Simulation summary

SCAN+rVV10 gives C12H16Cl2CuN4O8 (space group P-1) a largest spin moment on one atom of 0.630 μB.

rVV10 gives NiTa2Cl12 (space group P-1) a largest spin moment on one atom of 1.473 μB.

v2-sregTM predicts that Ca$_{2}$Co$_{2}$CuO$_{5}$ (space group Amm2) has a largest spin moment on one atom of 1.618 μB.

DFT-r2SCAN gives La$_{6}$Mn$_{2}$InGaS$_{14}$ (space group P3) (AFM, alternating (0001) planes) a largest spin moment on one atom of 4.366 μB and an energy relative to the ferromagnetic start of -80.86 meV per Mn atom.

BEEF-vdW gives rhenium(VI) oxytetrafluoride (ReOF$_{4}$) (space group C2/c) a largest spin moment on one atom of 0.808 μB.

DFT-HSE06 gives MgCr$_{3}$VSe$_{8}$ (space group R3m) a largest spin moment on one atom of 3.143 μB.

PBEsol+SOC predicts that BaSrCo$_{4}$O$_{8}$ (space group P$\bar{3}$) (+1.5% uniaxial strain parallel to [0001]) has a largest spin moment on one atom of 2.078 μB and a largest orbital moment on one atom, in size of 0.093 μB.

DFT-HSE06 gives FeRuAg$_{2}$O$_{8}$ (space group I$\bar{4}$) a largest spin moment on one atom of 1.608 μB.

HISS predicts that SnMn$_{2}$SeS$_{2}$ (space group C2/m) (in the SnPt$_{2}$SeS$_{2}$ lattice) has a largest spin moment on one atom of 4.551 μB.

DFT (LDA) predicts that molybdenum(IV) bromide (MoBr$_{4}$) (space group C2/m) (-0.8% uniaxial strain parallel to [001]) has a largest spin moment on one atom of 0.000 μB.

HISS predicts that K$_{2}$CuC$_{2}$O$_{6}$ (space group Fdd2) (external pressure of 9 GPa) has a largest spin moment on one atom of 0.772 μB.

LC-ωPBE gives C$_{8}$H$_{20}$AsLiO$_{4}$ (space group C2/c) a largest spin moment on one atom of 0.751 μB.

DFT-r2SCAN predicts that BiMn$_{2}$F$_{9}$ (space group P$\bar{3}$m1) has a largest spin moment on one atom of 3.823 μB.

PBEsol+U predicts that Ba$_{2}$NiO$_{4}$ (space group Fd$\bar{3}$m) has a largest spin moment on one atom of 2.026 μB.

DFT-r2SCAN predicts that RbLiRhF6 (space group P312) has a largest spin moment on one atom of 0.657 μB.

AK13 gives ScVB2O6 (space group R-3) a largest spin moment on one atom of 1.969 μB.

DFT (LDA) gives CrNiF$_{6}$ (space group R$\bar{3}$) (under biaxial strain of -2% in the (0001) plane) (remark: doubtful: the run may have ended in a false, metastable or unconverged electronic or spin state) a largest spin moment on one atom of 0.000 μB.

DFT-HSE06 gives SrFeBi$_{2}$O$_{6}$ (space group R3) (+3% [0001] uniaxial strain, lateral dimensions fixed) a largest spin moment on one atom of 4.185 μB.

DFT-r2SCAN gives Cs$_{3}$RbRhO$_{4}$ (space group Cm) (shear strain of +3.6% between the [010] and [100] directions) a largest spin moment on one atom of 1.625 μB, an energy relative to the unstrained cell of 1.071 meV/atom and a shear stress of 0.391 GPa.

DFT-r2SCAN predicts that MnAs$_{2}$O$_{6}$ (space group P$\bar{3}$1m) has a largest spin moment on one atom of 4.590 μB.

DFT-PBEsol gives TiCoPtAl (space group F$\bar{4}$3m) a largest spin moment on one atom of 1.238 μB, a magnetocrystalline anisotropy (positive for an easy axis) of 0.000 meV/atom, a magnetocrystalline anisotropy per volume (positive for an easy axis) of 0.000 MJ/m³ and an orbital moment of the most magnetic element of 0.029 μB.

DFT-HSE06 predicts that Sr$_{3}$HfFe$_{2}$O$_{9}$ (space group P4/mmm) has a largest spin moment on one atom of 3.721 μB.

PBEsol+SOC gives Fe$_{3}$GaAl$_{2}$ (space group P4/mmm) a largest spin moment on one atom of 0.720 μB and a largest orbital moment on one atom, in size of 0.041 μB.

DFT-PBEsol gives NaUF6 (space group R-3) a largest spin moment on one atom of 1.068 μB.

DFT-r2SCAN predicts that Cs2KV2F9 (space group P63/mmc) has a largest spin moment on one atom of 1.870 μB.

r2SCAN-L predicts that Gd$_{2}$CN$_{2}$O$_{2}$ (space group P$\bar{3}$m1) has a largest spin moment on one atom of 6.737 μB.

DFT-HSE06 gives Rb$_{5}$RhTeO$_{2}$ (space group P4/mmm) a largest spin moment on one atom of 1.465 μB.

DFT-r2SCAN predicts that Ca$_{2}$MnO$_{3}$ (space group Immm) (+1.2% uniaxial strain parallel to [010]) has a largest spin moment on one atom of 4.495 μB, an energy relative to the unstrained cell of 0.993 meV/atom and a uniaxial stress, positive in tension of 2.218 GPa.

DFT-PBEsol gives stibivanite-2M (Sb$_{2}$VO$_{5}$) (AFM, alternating (001) planes) a largest spin moment on one atom of 0.586 μB and an energy relative to the ferromagnetic start of -28.31 meV per V atom.

rVV10 predicts that CuSnO$_{2}$ (space group C2/m) (under biaxial strain of -4.5% in the (010) plane) has a largest spin moment on one atom of 0.510 μB, an energy relative to the unstrained cell of 22.47 meV/atom and a mean in-plane stress, positive in tension of -4.893 GPa.

RS-DDH predicts that TlNiAlF$_{6}$ (space group P312) (+3.6% biaxial strain parallel to (0001), zero out-of-plane strain) has a largest spin moment on one atom of 1.831 μB.

HISS predicts that Fe3Sn (space group P63/mmc) (+0.5% uniaxial strain along [1-100]) (remark: doubtful: the cells may be in different spin or electronic states, so their differences needn't come from the stated change) has a largest spin moment on one atom of 3.011 μB. When unstrained Fe3Sn (P63/mmc) is measured, the ordered moment is 2.2 μB (for Fe, saturation magnetisation).